DFT results

According to GGA-PBEsol, CaIrPtSi2 (space group I-4m2, no. 119) has a cell volume per atom of 17 A^3/atom.
At the r2SCAN+SOC level, Cu4TiTe4 (space group I-42m, no. 121) shows a cell volume per atom of 24 A^3/atom.
According to AM05, Ag2CuAl (space group Pmmm, no. 47) has a cell volume per atom of 15 A^3/atom.
According to PET-OMat-S+D3(BJ) (machine-learned potential), Pt3CdO6 (space group Cmmm, no. 65) has a cell volume per atom of 12 A^3/atom.
According to GGA-PBEsol, NaLi3Zn2Ge2Se8 (space group P1) has a cell volume per atom of 24 A^3/atom.
According to GGA-PBEsol, SnS2 (tin(IV) sulfide) (space group P21, no. 4) has a cell volume per atom of 28 A^3/atom.
According to r²SCAN, ScInS3 (space group P21/m, no. 11) has a cell volume per atom of 23 A^3/atom.
When unstrained LiNbO2 (P63/mmc) is measured, the volume is 9.66 Å³/atom (diffraction). At the GGA-PBEsol level, lithium niobite (LiNbO2) ([11-20] axis strained uniaxially by -2%) shows a cell volume per atom of 9 A^3/atom.